We ran PBEsol on a freestanding sheet of TaNbS<sub>2</sub>Se<sub>2</sub> and found that its lattice constant a is 3.384 Å, its lattice parameter b is 5.851 Å, its mean nearest-neighbour (NN) spacing is 2.498 Å and its thickness d from the bottommost to the topmost atom is 3.395 Å.
We ran PBE on SmLa [R-3m, No. 166] (+1.5% uniaxial strain along [1-100]) and found that its lattice constant a is 3.770 Å, its lattice parameter c is 18.42 Å, its crystal density is 6.417 g/cm^3, its mean nearest-neighbour (NN) spacing is 3.715 Å, its shortest Sm nearest-neighbour distance is 3.715 Å and its maximum first-shell Sm–neighbour separation r<sub>max</sub> is 3.770 Å.
We ran PBE+U on SrTlV<sub>2</sub>F<sub>11</sub> [I4/m, No. 87] and found that its lattice constant a is 7.891 Å and its lattice parameter c is 14.39 Å.
We ran PBEsol on FeCo3 [Cmmm] and found that its lattice constant a is 4.939 Å, its lattice parameter b is 6.951 Å, its lattice parameter c is 2.478 Å, its crystal density is 9.084 g/cm^3, its mean nearest-neighbour (NN) spacing is 2.466 Å and its shortest Co nearest-neighbour distance is 2.466 Å.
When HfTi2VO8 [Pmmm] (-1% uniaxial strain along [001]) is calculated with PBEsol, the lattice constant a is 3.023 Å, the lattice parameter b is 6.522 Å, the lattice parameter c is 6.479 Å, the crystal density is 5.890 g/cm^3, the mean nearest-neighbour (NN) spacing is 1.949 Å and the shortest O nearest-neighbour distance is 1.919 Å.
As measured, Ni2MnGa (Fm-3m) has a = 5.805 Å (L2_1, single crystal, X-ray diffraction) and a density of 8.1 g/cm³ (cubic austenite, single crystal, composition close to stoichiometric). We ran PBE on Ni2MnGa [Fm-3m] and found that its lattice constant a is 5.807 Å, its crystal density is 8.210 g/cm^3 and its mean nearest-neighbour (NN) spacing is 2.514 Å.
As measured, unstrained NaMgAs (P4/nmm) has a = 4.422, c = 7.138 Å (diffraction). When NaMgAs [P4/nmm, No. 129] (-0.75% uniaxial strain along [001]) is calculated with PBE, the lattice constant a is 4.427 Å, the lattice parameter c is 7.121 Å, the crystal density is 2.908 g/cm^3, the mean nearest-neighbour (NN) spacing is 2.790 Å, the shortest Na nearest-neighbour distance is 2.968 Å and the maximum first-shell Na–neighbour separation r<sub>max</sub> is 3.668 Å.
We ran PBE+U on Cr2SeO4F2 [C2/c] and found that its lattice constant a is 14.54 Å, its lattice parameter b is 4.689 Å, its lattice parameter c is 8.554 Å and its β (conventional cell) is 122.6 degrees.
When Ta<sub>2</sub>Nb<sub>2</sub>MoWN<sub>6</sub> [P-6, No. 174] is calculated with PBE, the lattice constant a is 5.199 Å, the lattice parameter c is 5.816 Å, the crystal density is 11.12 g/cm^3 and the mean nearest-neighbour (NN) spacing is 2.075 Å.
We ran PBE on Zn<sub>4</sub>Se<sub>3</sub>Te [Cm, No. 8] (+3% uniaxial strain along [010]) and found that its lattice constant a is 13.67 Å, its lattice parameter b is 4.266 Å, its lattice parameter c is 7.082 Å, its crystal density is 5.128 g/cm^3, its mean nearest-neighbour (NN) spacing is 2.505 Å and its shortest Te nearest-neighbour distance is 2.635 Å.
In the lab, unstrained Cu2ZnGeSe4 (I-42m) shows a = 5.606 Å (reported as stannite, Cu/Zn disorder likely, X-ray diffraction). In the lab, unstrained Cu2ZnGeSe4 (tetragonal stannite, I-42m) shows a density of 5.5 g/cm³ (observed). We ran PBEsol on stannite Cu<sub>2</sub>ZnGeSe<sub>4</sub> [I-42m, No. 121] (+2% biaxial strain in the (001) plane) and found that its lattice constant a is 5.673 Å, its lattice parameter c is 10.82 Å, its crystal density is 5.543 g/cm^3, its mean nearest-neighbour (NN) spacing is 2.400 Å, its shortest Ge nearest-neighbour distance is 2.433 Å and its maximum first-shell Ge–neighbour separation r<sub>max</sub> is 2.433 Å.
When ZrMoCN [P-3m1, No. 164] (-3% biaxial strain in the (0001) plane) is calculated with PBEsol, the lattice constant a is 2.933 Å, the lattice parameter c is 11.72 Å, the crystal density is 8.104 g/cm^3, the mean nearest-neighbour (NN) spacing is 2.195 Å, the shortest Zr nearest-neighbour distance is 2.300 Å and the maximum first-shell Zr–neighbour separation r<sub>max</sub> is 2.346 Å.